Computed values

With hybrid DFT (HSE06), we obtain for BiCu2O2(PO4) (space group #62) a calculated minimum direct band gap of 3.72 eV.

Experimentally, ZnAl2Se4 (I-4) has a band gap of 3.52 eV (13 K, optical energy gap). With DFT (r2SCAN), we obtain for ZnAl2Se4 (space group Cmcm) a calculated minimum direct band gap of 0.76 eV.

Calculations on K2Sr3Si8 (space group #215) with hybrid DFT (HSE06) yield a calculated minimum direct band gap of 1.44 eV and a calculated band gap with SOC of 1.44 eV.

With r²SCAN+rVV10, we obtain for SnSF2 (space group #156) a calculated minimum direct band gap of 2.71 eV.

Calculations on NaAlTe2 (space group I222) with hybrid DFT (HSE06) yield a calculated minimum direct band gap of 2.81 eV and a calculated band gap with SOC of 2.79 eV.

With r²SCAN+rVV10, we obtain for ScMgAsTe (space group #62) a calculated minimum direct band gap of 0.81 eV.

With hybrid DFT (HSE06), we obtain for KClF4 (space group #140) a calculated minimum direct band gap of 5.56 eV.

With r²SCAN+rVV10, we obtain for BiCu(CO3)2 (space group P21/c) a calculated minimum direct band gap of 2.34 eV.

Calculations on VSbO4Se (space group #4) with r²SCAN+U+rVV10 yield a calculated minimum direct band gap of 0.88 eV.

Calculations on GaHfSbO6 (space group #14) with r²SCAN+rVV10 yield a calculated minimum direct band gap of 3.35 eV.

Calculations on Ba2Sr2MnFeTa2O12 (space group C2/m) with hybrid DFT (HSE06) yield a calculated minimum direct band gap of 2.97 eV.

With hybrid DFT (HSE06), we obtain for LaAuSe (space group Pnma) a calculated minimum direct band gap of 0.34 eV and a calculated band gap with SOC of 0.15 eV.

Calculations on NiAs-type VTe (space group #194) with HSE06+D3 yield a calculated minimum direct band gap of 0.94 eV, a calculated band gap with SOC of 0.82 eV, a density of 6.87 g/cm3 and a decomposition energy ΔE_d (compound minus competing phases) of -165 meV atom⁻¹.

Calculations on BaY2TiO6 (space group R3) with DFT (r2SCAN) yield a calculated minimum direct band gap of 3.73 eV.

With r²SCAN+rVV10, we obtain for WSe5 (space group #1) a calculated minimum direct band gap of 1.25 eV.

With hybrid DFT (HSE06), we obtain for ZnGeSb2 (space group #33) a calculated minimum direct band gap of 0.60 eV and a calculated band gap with SOC of 0.33 eV.

With hybrid DFT (HSE06), we obtain for ordered K1.5Na0.5RuO4 (space group #15) a calculated minimum direct band gap of 2.47 eV.

Calculations on marcasite FeTe2 with hybrid DFT (HSE06) yield a calculated minimum direct band gap of 1.47 eV.

With hybrid DFT (HSE06), we obtain for Mg3BeO4 (space group #8) a calculated minimum direct band gap of 6.13 eV and a density of 3.45 g/cm3.

With DFT (r2SCAN), we obtain for BiVO4 (space group R3m) a calculated minimum direct band gap of 3.32 eV.

With hybrid DFT (HSE06), we obtain for MnCrVS3 (space group P6322) a calculated minimum direct band gap of 0.72 eV.

With hybrid DFT (HSE06), we obtain for Al2WO6 (space group P42/mnm) a calculated minimum direct band gap of 3.05 eV and a calculated band gap with SOC of 3.04 eV.

Calculations on ScAlSe3 (space group #12) (spin-restricted) with r²SCAN+rVV10 yield a calculated minimum direct band gap of 1.83 eV.

Calculations on MnFeTe2 (space group #51) with hybrid DFT (HSE06) yield a calculated minimum direct band gap of 1.15 eV.

Experiment gives LiBH4 (Pnma) a density of 0.666 g/cm³. With r²SCANh, we obtain for LiBH4 (space group #62) a calculated minimum direct band gap of 8.34 eV, a density of 0.70 g/cm3 and a decomposition energy ΔE_d (compound minus competing phases) of -64 meV atom⁻¹.

Calculations on KAsTeO6 (space group P312) with hybrid DFT (HSE06) yield a calculated minimum direct band gap of 5.17 eV.

Calculations on Fe19Ga9O40 (space group #5) with r²SCAN+U yield a calculated minimum direct band gap of 0.79 eV.

With hybrid DFT (HSE06), we obtain for BeB9O13(OH)3 (space group #1) a calculated minimum direct band gap of 9.08 eV.

Calculations on YScO3 (space group #148) with hybrid DFT (HSE06) yield a calculated minimum direct band gap of 6.34 eV.

Calculations on cubic CoO (space group #225) with hybrid DFT (HSE06) yield a calculated minimum direct band gap of 4.22 eV.

Calculations on P4S5 (space group #4) with hybrid DFT (HSE06) yield a calculated minimum direct band gap of 3.23 eV.

Calculations on Fe(SCN)2 (space group #12) with hybrid DFT (HSE06) yield a calculated minimum direct band gap of 2.97 eV.